CdZnSSe [Pmm2, no. 25], (100) biaxial strain, ε = +0.75%
functional: Stillinger-Weber (force field)
remark: without LO-TO splitting
highest-frequency Γ mode without LO–TO splitting: 427 cm-1

lanthanum hexaboride [Pm-3m, no. 221]
functional: PET-OMAD-S (machine-learned potential)
remark: without LO-TO splitting
highest-frequency Γ mode without LO–TO splitting: 1236 cm-1
observed: highest zone-centre phonon = 1256 cm⁻¹ (single crystal, A1g mode, highest of the Raman-active modes, Raman scattering)

Ca2YInTe5 (calcium yttrium indium telluride) [P2_1, no. 4]
functional: PET-OMAD-S (machine-learned potential)
remark: without LO-TO splitting
highest-frequency Γ mode without LO–TO splitting: 212 cm-1

C40 chromium disilicide [P6_222, no. 180], at 4.5 gigapascals
functional: PET-OMAD-S (machine-learned potential)
remark: without LO-TO splitting
highest-frequency Γ mode without LO–TO splitting: 483 cm-1
observed: CrSi2 (P6422) at ambient pressure: highest zone-centre phonon = 456 cm⁻¹ (single crystal, 295 K, circularly polarised Raman)